Simulation summary

Calculations on a neutral S self-interstitial (S_i) in Ga3 In1 S1 Se3 (P3m1, no. 156) (cell size N_atoms = 32) with rev-vdW-DF2 (remark: doubtful) yield a calculated largest eigenvalue gap in the neighborhood of the Fermi level of 0.602 eV.
Calculations on a beta-Ga2O3(1 0 0) slab (6.1 Å thin film) with PW91 yield an electron affinity χ of 5.14 eV. Experiment gives it an electron affinity of 4 eV (single crystal, (100) face, photoemission spectroscopy).
With r²SCAN, we obtain for the (110) surface of LiI (Fm-3m) (10.6 Å film) an electron affinity χ of 1.79 eV. As measured, LiI (Fm-3m) has an electron affinity of 1.4 eV.
Calculations on a neutral Ag-on-Li antisite in LiAgTa2O6 (R3) (40-atom cell, from the pure elements) with MACE-MPA-0 (machine-learned potential) yield a defect formation enthalpy ΔHf of 3.70 eV.
Calculations on a rock-salt ZnO(0 0 1) slab (Fm-3m, no. 225) (13.0 Å thin film) with PET-OMAD-S (machine-learned potential) yield a surface energy of 0.68 J/m2.
With GGA-PBEsol, we obtain for the neutral Mo vacancy (VMo) (site 2 of 2) in Mo3 N4 W1 (P-6m2, no. 187) (32-atom supercell, elemental reference states) a defect formation enthalpy ΔHf of 0.12 eV.
With r²SCAN, we obtain for Co3 Ge2 Ni1 (Pm, no. 6) a mean nearest-neighbour (NN) distance of germanium for a coordination number of 10 of 2.463 angstrom.
With GGA-PBE, we obtain for a B2 Co2 Y1(1 0 1) slab (I4/mmm, no. 139) (13.3 Å thin film) a density of states within about 0.2 eV of the Fermi energy of 0.469 states/eV per atom.
Calculations on the (100) surface of CoSbO4 (I-4m2) (7.8 Å film) with GGA-PBE yield an electron work function of 5.57 eV.
Calculations on Ge1 Si1 W1 (I4mm, no. 107) with GGA-PBEsol yield a density of states within about 0.4 eV of the Fermi energy of 0.198 states/eV per atom, an arithmetic mean of the Voigt and Reuss shear moduli of 167.4 GPa, a VRH Young's modulus of 397.7 GPa, an elastic tensor component C11 of 385.7 GPa, an elastic tensor component C12 of 137.2 GPa and an elastic tensor component C13 of 103.1 GPa.
With LDA, we obtain for the (10-11) surface of Ca2P (R-3m) (14.2 Å film) a density of states within about 0.2 eV of the Fermi energy of 0.556 states/eV per atom.
With r²SCAN+SOC, we obtain for the (0001) surface of HfZr4Se10 (R-3m) (15.0 Å film) a density of states within about 0.2 eV of the Fermi energy of 0.165 states/eV per atom.
Calculations on a C1 Si4(1 0 0) slab (I-4m2, no. 119) (5.3 Å thin film) with GGA-PBEsol (remark: doubtful: the cells may differ in a second way, such as a distortion that only some of them made, so their differences needn't come from the stated change) yield a surface energy of 1.43 J/m2.
With LDA, we obtain for In4SbP3 (P-43m) a bulk modulus B of 62 GPa.
With LDA, we obtain for antifluorite K2Se (Fm-3m) an average volume per atom of 34.8 Å³/atom. In experiments on it, the volume is 37.69 Å³/atom (diffraction).
Calculations on a cristobalite-type BAsO4(1 0 0) slab (9.0 Å thin film) with GGA-PBEsol yield a surface energy of 1.38 J/m2.